Simulation summary

With LAK, we obtain for AlGa₃P₂As₂ (space group #160) a theoretical bandgap energy of 1.95 eV.
With MACE-MPA-0 (machine-learned potential), we obtain for stannite Cu2CdGeSe4 (space group I-42m) (-2.4% uniaxial strain along [110]) an elastic strain energy of 2.652 meV/atom and a uniaxial stress σ (positive in tension) of -1.463 GPa.
Calculations on SrZrTi2O7 (space group C2) with optB88-vdW yield a volume of 14.9 Å³/atom.
Calculations on PdSiSe (space group #29) with DFT (PBEsol) yield a volume of 17.4 Å³/atom.
Calculations on ordered Sn₀.₅Ge₁.₅Pb₃ (space group #119) with DFT (PBEsol) yield a density of electronic states g(E) within roughly 0.2 eV on either side of the Fermi level of 0.207 states/eV per atom.
Calculations on C₄H₄N₆S₅ (space group #14) with rVV10 yield an electron effective mass of 2.01 m_e.
With DFT (r2SCAN), we obtain for ZnAl₂SnN₄ (space group #1) a relative energy taking the Pm atomic ordering with 46% unlike-species pairs as zero of -5.214 meV/atom.
Calculations on Pd₃Au₃In₂ (space group #47) with DFT (r2SCAN) yield a R at 589 nm of 59.97 %, a real part of the complex refractive index at 589 nm of 2.451, an extinction coefficient at 589 nm of 3.547 and an extinction coefficient at 193 nm of 1.754.
With DFT (PBEsol), we obtain for ordered GaP₀.₅As₀.₅ (space group #8) a theoretical bandgap energy of 1.06 eV. Measurements on GaP0.5As0.5 (alloy, F-43m) find a band gap of 2.0 eV (300 K).
Calculations on MgHg₈ (space group #139) with DFT (PBEsol) yield a density of electronic states g(E) within roughly 0.2 eV on either side of the Fermi level of 0.329 states/eV per atom.
Calculations on ramsdellite TiO2 (space group Pnma) with DFT (r2SCAN) yield a volume of 11.3 Å³/atom. Measurements on it find a volume of 11.43 Å³/atom (diffraction).
Calculations on HfZrZn₁₂In₂ (space group #139) with DFT (r2SCAN) yield a theoretical bandgap energy of 0.00 eV.